Calculated properties

According to MACE-MPA-0 (machine-learned potential), PtCoZnGa (space group F-43m) (remark: not the ground state) has a volume of 13.5 Å³/atom.
At the r2SCANh level, CsLaPbF$_{6}$ (space group P3, no. 143) shows a volume of 17.1 Å³/atom.
At the HSE level, GaSiCN (space group P3m1, no. 156) shows a volume of 10.7 Å³/atom.
According to HSE, Rb$_{2}$PbCd$_{2}$S$_{4}$ (space group C2/m, no. 12) has a volume of 29.0 Å³/atom.
At the r²SCAN level, MnP-type nickel monosilicide shows a volume of 11.9 Å³/atom. In the lab, NiSi (Pnma) shows a volume of 12.10 Å³/atom (diffraction).
According to r²SCAN, ZrTiNSe (space group R3m, no. 160) has a volume of 14.6 Å³/atom.
At the WC level, TiRu5Si4 (space group P4/mmm) shows a volume of 12.9 Å³/atom.
According to PET-OMat-S (machine-learned potential), strontium molybdate (SrMoO$_{4}$) (space group I4$_{1}$/amd, no. 141) has a volume of 17.3 Å³/atom. When SrMoO4 (I41/a) is measured, the volume is 14.71 Å³/atom (diffraction).
At the r2SCAN+SOC level, TaNi$_{5}$ (space group P$\bar{6}$2m, no. 189) shows a volume of 11.5 Å³/atom.
At the DFT-LDA level, LaNi$_{2}$P$_{2}$ (space group I4/mmm, no. 139) ((001) in-plane biaxial strain of -1%) shows a volume of 14.6 Å³/atom. When unstrained LaNi2P2 (I4/mmm) is measured, the volume is 15.47 Å³/atom (diffraction).
According to DFT-LDA, CNH$_{6}$F (space group R3m, no. 160) has a volume of 7.6 Å³/atom.
At the r²SCAN level, La2InNiB2N2 (space group P-4m2) shows a volume of 14.6 Å³/atom.
At the HSE level, Zr$_{3}$MnO (space group Pm$\bar{3}$m, no. 221) shows a volume of 17.6 Å³/atom.
At the GGA-PBEsol level, Sr$_{2}$HfO$_{4}$ (space group Pbam, no. 55) ((001) in-plane biaxial strain of -1.5%) shows a volume of 14.3 Å³/atom.
According to SCAN+rVV10, BaCaSbH (space group P$\bar{6}$m2, no. 187) has a volume of 28.2 Å³/atom.
At the r2SCAN+D3(BJ) level, PdAu (space group C2/m, no. 12) shows a volume of 15.9 Å³/atom.
According to r²SCAN, Pt$_{3}$In$_{4}$ (space group R$\bar{3}$m, no. 166) has a volume of 19.5 Å³/atom.
According to WC, MgPbPAs (space group I2$_{1}$2$_{1}$2$_{1}$, no. 24) has a volume of 27.5 Å³/atom.
At the PET-OMat-S (machine-learned potential) level, YCuP$_{2}$ (space group I$\bar{4}$m2, no. 119) shows a volume of 17.8 Å³/atom. When YCuP2 (Cmme) is measured, the volume is 17.13 Å³/atom (diffraction).
At the GGA-PBEsol level, fct iron platinum (+3% [100] uniaxial strain) shows a volume of 13.6 Å³/atom. Measurements on unstrained FePt (P4/mmm) find a volume of 13.80 Å³/atom (diffraction).
According to LAK, NaLaHgBr6 (space group P312) (at 1 GPa) has a volume of 32.5 Å³/atom.
At the r2SCAN+D3(BJ) level, tetragonal bismuth oxyiodide (space group P4/nmm, no. 129) shows a volume of 24.6 Å³/atom. Experiment gives it a volume of 24.34 Å³/atom (295 K, diffraction).
At the DFT-LDA level, LiScI4 (space group P2/m) shows a volume of 31.6 Å³/atom.
At the HSE level, Ta$_{2}$Mo$_{4}$C$_{3}$N$_{3}$ (space group P3m1, no. 156) shows a volume of 10.1 Å³/atom.